First-principles data

formula & space group & theory & result & experiment \\
\hline
cubic O7 Pt2 Sc2 & Fd3̄m & r2SCAN meta-GGA & high-frequency dielectric constant ε∞ 6.74; ε_ion 11.0; optical refractive index 2.60; n_max − n_min 0.000; sub-gap reflectivity R 0.197; optical polarizability 18.8 Å³ per formula unit & - \\
Ag2Ga2Te3Se & C2 & r2SCAN and r2SCAN+rVV10 & high-frequency dielectric constant ε∞ 9.43; ε_ion 2.34; optical refractive index 3.07; n_max − n_min 0.021; sub-gap reflectivity R 0.259; optical polarizability 40.4 Å³ per formula unit & - \\
monoclinic Mn3 O14 P4 Sr1 & P2₁/c & r2SCAN+U and HSE06 & high-frequency dielectric constant ε∞ 2.78; ε_ion 5.08; optical refractive index 1.67; n_max − n_min 0.022; sub-gap reflectivity R 0.062; optical polarizability 24.0 Å³ per formula unit & - \\
orthorhombic F5 Na2 Sb1 & P2₁2₁2₁ & HSE06 hybrid DFT & high-frequency dielectric constant ε∞ 2.12; optical refractive index 1.46; n_max − n_min 0.037; sub-gap reflectivity R 0.035; optical polarizability 7.90 Å³ per formula unit & refractive index 1.435 (at 589 nm, least principal value) \\
orthorhombic P1 Zn1 & Pbca & r2SCAN meta-GGA & high-frequency dielectric constant ε∞ 13.3; ε_ion 5.59; optical refractive index 3.65; n_max − n_min 0.338; sub-gap reflectivity R 0.325; optical polarizability 6.59 Å³ per formula unit & - \\
Sr3SiO & Imma & HSE06 hybrid DFT & high-frequency dielectric constant ε∞ 11.1; optical refractive index 3.33; n_max − n_min 0.083; sub-gap reflectivity R 0.290; optical polarizability 23.3 Å³ per formula unit & - \\
copper metaborate CuB₂O₄ & - & HSE06 hybrid DFT & high-frequency dielectric constant ε∞ 3.15; optical refractive index 1.77; n_max − n_min 0.023; sub-gap reflectivity R 0.078; optical polarizability 6.16 Å³ per formula unit & refractive index 1.75 (at 589 nm), size of the birefringence 0.0031 (at 800 nm, 293 K, static birefringence at the 1.55 eV probe energy) \\
orthorhombic Ba1 O7 Te2 Zn1 & Ama2 & HSE06 hybrid DFT & high-frequency dielectric constant ε∞ 3.76; optical refractive index 1.94; n_max − n_min 0.200; sub-gap reflectivity R 0.102; optical polarizability 18.0 Å³ per formula unit & - \\